According to PET-OMat-S (machine-learned potential), OsCo in Pm-3m (remark: without LO-TO splitting) has a top optical phonon of 197 cm⁻¹. At the PBEsol+SOC level, Mo in Fm-3m shows a density of states within about 0.2 eV of the Fermi level of 1.232 states/eV per atom and a mean Fermi velocity of 5.468 10⁵ m/s. At the GGA-PBEsol level, CdZn3S3Se in R3m (+3% biaxial strain in the (0001) plane) shows a lowest optical phonon at the zone centre (negative if imaginary) of 64.47 cm⁻¹. According to GGA-PBEsol, Al2PAs in R3m (+1% biaxial strain in the (0001) plane) (remark: without LO-TO splitting) has a top optical phonon of 413 cm⁻¹. According to GGA-PBE, In5S5Cl in P21/m has a lattice constant a of 9.074 Å, a lattice constant b of 3.984 Å, a lattice constant c of 15.36 Å, a density of 4.614 g/cm³, a mean distance to the nearest neighbour of 2.659 Å and a β of the conventional cell of 94.07 °. As measured, it has a = 8.927, b = 3.906, c = 14.951 Å (X-ray diffraction, on the paper's own axes). At the LDA level, a nanosheet of GeBiSbTe₄ (+1% equibiaxial in-plane strain) (remark: doubtful) shows an electron affinity of 5.38 eV. At the PET-OMAD-S (machine-learned potential) level, ZnAl₂ in I4/mcm shows an energy of formation of 0.05 eV per atom. At the GGA-PBEsol level, Fe2NiPdB4 in Pm shows a volume of 8.3 Å³ per atom.